Compound	Space group	System	Theory	Theoretical band gap [eV]	experimental value
WMoSi2	Imm2	on the lattice of WTiSi2	rMS-RPBEl	0.00	-
lithium bismuth antimonide (Li<sub>6</sub>BiSb)	No. 123	m/n superlattice, m = 1, n = 1	GW (G₀W₀@PBEsol)	0.97	-
InSbO4	I41/amd	-	LDA	1.08	-
chalcopyrite CuInS<sub>2</sub>	No. 122	-3% equibiaxial strain in (100), other strain components zero	r²SCAN	0.53	unstrained CuInS2 (chalcopyrite, I-42d): band gap = 1.55 eV
Zr-Ni-Cu-Al compound ZrNiCuAl	No. 187	-	LDA (VWN)	0.00	-
indium gallium aluminum phosphide (In<sub>2</sub>Ga<sub>4</sub>AlP<sub>7</sub>)	No. 44	under uniaxial strain of +2% in the [100] direction, other dimensions fixed	HSE06	1.91	-
cesium bromide (CsBr<sub>2</sub>)	No. 12	-	HSE06	3.23	-
Ir-Rh-Ag-Ga compound IrRhAgGa	No. 216	at the lattice parameters of IrRhZnGa	r²SCAN	0.00	-
Cd<sub>2</sub>Zn<sub>4</sub>S<sub>3</sub>Se<sub>3</sub>	No. 156	+1% equibiaxial strain in (10-10), other strain components zero	HSE06	1.64	-
Co-Ni-Ru compound CoNiRu<sub>4</sub>	No. 123	-	HSE06	0.00	-
Al4N3P	Pmm2	-	PBEsol	0.00	-
Nb-Pt-Cu-Ni compound Nb<sub>6</sub>Pt<sub>3</sub>CuNi<sub>2</sub>	No. 12	under 10 GPa	HSE06	0.00	-
BeZn4Se5	I-4m2	-	HSE06	2.78	-
rock-salt MgO	-	under uniaxial strain of +1.6% in the [110] direction, other dimensions fixed	HSE06	6.30	unstrained MgO (Fm-3m): band gap = 7.8 eV
silver lead cadmium chloride (Ag<sub>2</sub>PbCdCl<sub>6</sub>)	No. 146	-	HSE06	4.12	-
TlMgInI2Br4	C2	-	HSE06	3.03	-